crystal  space group  case  measured  method  result
tetragonal ordered Mg0.5Zn0.5O  P4/mmm  -  Mg0.5Zn0.5O (alloy, P63mc): band gap 4.5 eV (film)  HSE06@PBE  computed smallest direct gap 4.569 eV
orthorhombic ordered Hf0.5Zr0.5O2  Cmmm  -  -  HSE06@PBE  computed smallest direct gap 5.593 eV
phenacite-type germanium nitride(0001) slab  -  4.7 Å thick film  -  PET-MAD-S 1.6 (machine-learned potential)  surface energy 2.32 J/m²
orthorhombic ordered Zr0.5Ti0.5O2(100) slab  Pmn21  7.9 Å thick film  -  PBE  electron affinity 3.54 eV